CaMnSSe in Cm (-0.8% uniaxial strain along [100]) was studied in PET-OMat-S (machine-learned potential), where its cell volume per atom equals 21.6 Å³/atom. BiSb3Te6 in R3m (-0.5% uniaxial strain along [1-100]) was studied in PBE+D3(BJ), where its cell volume per atom equals 31.9 Å³/atom. Within MACE-MPA-0 (machine-learned potential), Ag2LiScBr6 in Fm-3m (at 6 GPa) is found to have a cell volume per atom of 24.4 Å³/atom. LaCu2Sn2 in P4/nmm (+4.5% uniaxial strain along [001]) was studied in GGA-PBE, where its cell volume per atom equals 22.2 Å³/atom. In the lab, unstrained LaCu2Sn2 (P4/nmm) shows a volume of 20.94 Å³/atom (diffraction). Within GFN1-xTB (tight binding), In7As6Sb in R3m is found to have a cell volume per atom of 29.0 Å³/atom. Mg6CdZnO8 in P4/mmm (+1% uniaxial strain along [001]) was studied in SevenNet-l3i5 (machine-learned potential), where its cell volume per atom equals 10.4 Å³/atom. LaYO3 (lanthanum yttriate) in P3m1 (-2.4% biaxial strain in the (0001) plane) was studied in GGA-PBEsol, where its cell volume per atom equals 14.3 Å³/atom. Ge2Sb2Te5 in Cm was studied in GGA-PBEsol, where its cell volume per atom equals 29.9 Å³/atom. Within PET-MAD-S 1.6 (machine-learned potential), NbMoCSi in R3m (-3.6% biaxial strain in the (11-20) plane) is found to have a cell volume per atom of 13.1 Å³/atom. GeSiC2 in P-4m2 was studied in GGA-PBE, where its cell volume per atom equals 11.3 Å³/atom. Ti3MoCo2 in Fmm2 (+1% uniaxial strain along [100]) was studied in EAM (force field), where its cell volume per atom equals 15.2 Å³/atom. Within GGA-PBE, Sb3InO4Se2 in Amm2 (at 8 GPa) is found to have a cell volume per atom of 16.2 Å³/atom. CuBiSbCl in R3m (at 1 GPa) was studied in PET-OMat-S (machine-learned potential), where its cell volume per atom equals 29.9 Å³/atom. HfZrTi2N4 in Fmmm was studied in MACE-MPA-0 (machine-learned potential), where its cell volume per atom equals 10.9 Å³/atom. Ge3Si13 in Pm (+0.75% biaxial strain in the (001) plane) was studied in Tersoff (force field), where its cell volume per atom equals 20.7 Å³/atom. Within GGA-PBE, TiTa3C4 in Pmmm is found to have a cell volume per atom of 11.0 Å³/atom.